According to HSE06, Cd3SeTe2 (P-6m2) has a calculated band gap of 0.0 eV.

At the SevenNet-l3i5 (machine-learned potential) level, TaInSn2O6 (P4/mmm) shows a volume of 14 Å³ per atom.

According to PBEsol, PdPt5Ge2Si (Amm2) (+2.4% (001) biaxial strain, out-of-plane dimension fixed) has a density of states within about 0.2 eV of the Fermi level of 0.226 states/eV per atom, an energy relative to the unstrained cell of 21.43 meV/atom and a mean in-plane stress, positive in tension of 9.113 GPa.

At the PET-OMat-S (machine-learned potential) level, h-RuHfP shows a volume of 15 Å³ per atom.

According to revTPSS, PdIrSr2O6 (I4/m) has a density of states within about 0.2 eV of the Fermi level of 0.331 states/eV per atom, a spin polarisation near the Fermi level of 0.20 % and a largest spin moment on one atom of 1.284 μB.

According to MACE-MPA-0 (machine-learned potential), NbScSr2O6 (I4/m) (remark: without LO-TO splitting) has a highest zone-center phonon frequency of 769 cm⁻¹.

At the PBE level, Co9PtFeMn (P3m1) (+2% (0001) biaxial strain, out-of-plane dimension fixed) shows a density of states within about 0.4 eV of the Fermi level of 1.267 states/eV per atom, a spin polarisation near the Fermi level of -56.39 %, a largest spin moment on one atom of 3.171 μB and a mean in-plane stress, positive in tension of 7.876 GPa.

According to PBE, AgLiTaNbO6 (R3) (on the lattice of NaLiTaNbO6) has a mean electron effective mass of 1.79 electron masses.

At the GFN1-xTB (tight binding) level, ordered Si2.5Ge0.5N4 (Pm) (uniaxial strain ∥ [100]: +1.5%) (remark: doubtful) shows a mean electron effective mass of 0.71 electron masses.

At the PET-MAD-S 1.6 (machine-learned potential) level, Ta2SrLi2Te7 (I4/mmm) (remark: without LO-TO splitting) shows a highest zone-center phonon frequency of 311 cm⁻¹.

According to PBE, AlIn2N3 (R3) (remark: without LO-TO splitting) has a highest zone-center phonon frequency of 655 cm⁻¹.

According to MACE-MPA-0 (machine-learned potential), VSi (Amm2) (remark: doubtful: it relaxed to a cell whose proportions differ from the given one's by over 8%) has a volume of 13 Å³ per atom.

At the PET-MAD-S 1.6 (machine-learned potential) level, rock-salt ScN (Fm-3m) (+2% biaxial strain in the (111) plane) (remark: without LO-TO splitting) shows a highest zone-center phonon frequency of 333 cm⁻¹. As measured, ScN (Fm-3m) has a highest zone-centre phonon of 340.7 cm⁻¹ (film, spectroscopic ellipsometry).

At the PBEsol level, ordered SnS0.5Se0.5 (Pmm2) shows a volume of 25 Å³ per atom.

According to PET-MAD-S 1.6 (machine-learned potential), HfGe3Si2N8 (C2) has a bulk modulus of 176 GPa.

According to PBE+D3(BJ), Janus PtSSe (P3m1) has a density of states at the Fermi level of 0.141 states/eV per atom, a shear modulus (Hill average) of 47.42 GPa, a Young's modulus (Hill average) of 115.3 GPa, an elastic constant C11 of 209.9 GPa, an elastic constant C12 of 63.65 GPa and an elastic constant C13 of 38.93 GPa.

According to PW91, NiMnCl4 (Cmmm) has a volume of 20 Å³ per atom.

At the PBE level, a sheet of HfWS2Se2 (remark: doubtful: it includes the strain energy of another functional's geometry) shows a formation energy of -0.9 eV per atom.

At the r²SCAN level, Co2ThGe2 (P4/nmm) shows a density of 10.03 g/cm³, a mean distance to the nearest neighbour of 2.531 Å, a lattice constant a of 4.160 Å, a lattice constant c of 9.476 Å and a mean distance from the Co site to its first shell of neighbours of 2.391 Å.

At the PBEsol level, WMo (P2/m) (+3% biaxial strain in the (001) plane, other dimensions held) shows a density of states within about 0.2 eV of the Fermi level of 0.551 states/eV per atom, an energy relative to the unstrained cell of 55.72 meV/atom and a mean in-plane stress, positive in tension of 17.94 GPa.

According to vdW-DF-cx, LiSe2NbO7 (Cmcm) has a mean electron effective mass of 0.88 electron masses.

According to GLLB-SC, BiSbSe2Br2 (P2_1/m) (cell parameters taken from BiSbSe2I2) has a calculated band gap of 2.3 eV.

At the PBEsol level, InScO3 (R3c) ((0001) plane strained biaxially by -2.4%) shows a mean in-plane stress, positive in tension of -8.135 GPa.

At the PBEsol level, GaGeSiO6 (P2) shows a density of states within about 0.2 eV of the Fermi level of 0.849 states/eV per atom.